{"compound": "La5CuGeS4", "space_group": "R3m", "method": "r²SCAN", "mean ε2 of the transitions between bands from 800 to 2500 nm": 21.0, "mean absorption of a small sphere in water from 700 to 1350 nm [μm² per μm³]": 15.9, "mean absorption of a small sphere in water from 400 to 700 nm [μm² per μm³]": 26.9}
{"compound": "orthorhombic Cs₂GeCl₂F₂(0 1 0) surface", "space_group": "#62", "method": "r2SCAN+rVV10", "surface energy [J/m²]": 0.14}
{"compound": "hexagonal Ca₂Rh₃In(0001) surface", "space_group": "#194", "method": "r²SCAN", "work function [eV]": 2.89}
{"compound": "monoclinic BaScHfSbS₆", "space_group": "#7", "method": "HSEsol", "energy of formation [eV per atom]": -1.60}
{"compound": "monoclinic BaGeAs₂", "space_group": "#15", "method": "HSE06+D3", "computed band gap [eV]": 0.00}
{"compound": "orthorhombic Li₄Bi₃", "space_group": "#71", "method": "r²SCAN", "contrast of the reflectance between polarisations at 633 nm [points]": 86}
{"compound": "tetragonal ordered Hg₀.₂₅Cd₀.₅Zn₀.₂₅Se", "space_group": "#121", "method": "r2SCAN+rVV10", "volume [Å³ per atom]": 26.9}
{"compound": "rhombohedral TlInS₂", "space_group": "#166", "method": "r²SCAN", "electronic permittivity": 8.76, "lowest optical vibration [cm⁻¹]": 43, "highest vibration at Γ, with the longitudinal shift [cm⁻¹]": 285, "largest principal refractive index": 3.21, "mean Born charge of In [e]": 4.03, "observed": "TlInS2 (C2/c): electronic permittivity = 6.55 (in the basal plane, 300 K, Wemple-DiDomenico fit to the visible and near-infrared index)"}